Calculated properties

We ran PBE+U on the potassium iron oxide KFeO₂ (Pna2₁) and found that its maximum magnetic moment on an individual atom is 3.57 Bohr magnetons, its saturation magnetization is 0.00 T and its energy gain of the FM state over the most stable alternative spin configuration is -372 meV per magnetic atom. In the lab, KFeO2 (Pbca) shows an ordered moment of 3.91 μB (for Fe).